DFT results

NiSn$_8$Sb in C222, No. 21 was studied in DFT-PBEsol, where its average volume per atom equals 25.4 Å^3/atom. Within DFT (LDA), TaWSe4 in P2/m is found to have an electronic density of states near the Fermi level (within about 0.2 eV) of 0.499 states/eV per atom. SiO2 in I41/amd (at 1.5 GPa) was studied in DFT-PBE, where its volumetric mass density equals 3.787 g/cc, its mean nearest-neighbour distance equals 1.769 Å and its minimum distance from Si to any other atom equals 1.769 Å. When SiO2 (phase not stated) at ambient pressure is measured, the density is 2.66 g/cm³ (298 K). Mg$_2$CeLa in Fm-3m, No. 225 was studied in DFT-PBEsol, where its a-axis lattice constant equals 7.697 Å, its volumetric mass density equals 4.772 g/cc, its mean nearest-neighbour distance equals 3.333 Å, its smallest first-neighbour distance of magnesium equals 3.333 Å and its longest center-to-vertex distance in the Mg coordination polyhedron equals 3.333 Å. Within DFT-PBEsol, SnHfO4 in Pnc2 is found to have a lowest q = 0 optical phonon frequency ν$_{opt}$ (minus sign if imaginary) of 113.6 cm-1, an orientationally averaged electronic relative permittivity ε$_r$,∞ of 4.632 and a long-wavelength index of refraction (isotropic average) of 2.152. Within DFT-PBE, Nb$_2$Se$_3$ in P2$_1$/m, No. 11 (+1.2% uniaxial strain along [100]) is found to have an average volume per atom of 20.7 Å^3/atom. When unstrained Nb2Se3 (P21/m) is measured, the volume is 20.02 Å³/atom (diffraction). ZrTa$_4$C$_5$ in C2/m, No. 12 was studied in DFT-PBE, where its electronic density of states near the Fermi level (within about 0.2 eV) equals 0.281 states/eV per atom. Within DFT-r2SCAN, HfVO$_4$ in P4/mmm, No. 123 is found to have a volumetric mass density of 8.323 g/cc, a mean nearest-neighbour distance of 2.099 Å, an a-axis lattice constant of 3.464 Å, a unit cell dimension c of 4.878 Å and an avg. NN distance at the V site (8 neighbors) of 2.089 Å. Fe$_2$Co$_4$InGe in R-3m, No. 166 was studied in SevenNet-0 (machine-learned potential), where its lowest q = 0 optical phonon frequency ν$_{opt}$ (minus sign if imaginary) equals 89.26 cm-1. PbSnO$_2$ in P4/nmm, No. 129 (-1.6% biaxial strain in the (001) plane) was studied in PBE+D3(BJ), where its average volume per atom equals 18.7 Å^3/atom. Ti2Ta3NbN6 in P-6m2 was studied in DFT-r2SCAN, where its ΔE$_f$ equals -1.46 eV/atom. Within DFT (LDA), tetragonal WSi2 in I4/mmm (remark: without LO-TO splitting) is found to have a highest Γ-point phonon frequency of 451 cm-1. Experimentally, WSi2 (I4/mmm) has a highest zone-centre phonon of 450 cm⁻¹ (film, Raman scattering).